Calculated properties

Task: estimate the vdW-DF result for tetragonal CuO2Sr (-2.4% biaxial strain in the (100) plane).
Answer: volume per atom 13.8 Å³/atom

Task: estimate the PET-MAD-S 1.6 (machine-learned potential) result for La2Cu6In (P-3m1).
Answer: volume per atom 18.1 Å³/atom

Task: estimate the r2SCAN+D3(BJ) result for AsF6NS2 (C2/m, No. 12).
Answer: volume per atom 15.2 Å³/atom

Measurements on Bi2S3 (Pnma) find a volume of 25.11 Å³/atom (diffraction).
Task: estimate the PET-OMat-S+D3(BJ) (machine-learned potential) result for Bi2S3 (P21/m).
Answer: volume per atom 27.2 Å³/atom

Task: estimate the DFT (r2SCAN) result for Au2Pt3Ti (Cmmm, No. 65).
Answer: volume per atom 15.9 Å³/atom

Task: estimate the DFT-PBEsol result for Cu2HgPbS3Se (Cc).
Answer: volume per atom 22.4 Å³/atom

Q: What does BEEF-vdW give for Al2Mg2S3Te2 (P-3m1, No. 164)?
A: The volume per atom is 25.3 Å³/atom.

Q: What does DFT (r2SCAN) give for Tl3Bi (P63/mmc)?
A: The volume per atom is 34.6 Å³/atom.

Q: What does DFT (LDA) give for Cu2LiSc4Zn (R-3m, No. 166)?
A: The volume per atom is 16.6 Å³/atom.

Task: estimate the DFT-PBEsol result for ordered Zr0.5Ti0.5FeIrGa (P-4m2, No. 115) (P-4m2 order with 67% unlike pairs).
Answer: volume per atom 13.8 Å³/atom

Experiment gives La5Si4 (P41212) a volume of 27.78 Å³/atom (diffraction).
Task: estimate the DFT-PBEsol result for La5Si4 (C2/m, No. 12).
Answer: volume per atom 25.8 Å³/atom

Experimentally, C10H10FeN4O10 (P-1) at ambient pressure has a volume of 10.39 Å³/atom (298 K, diffraction).
Task: estimate the rVV10 result for C10H10FeN4O10 (P-1, No. 2) (at 4.5 GPa).
Answer: volume per atom 8.4 Å³/atom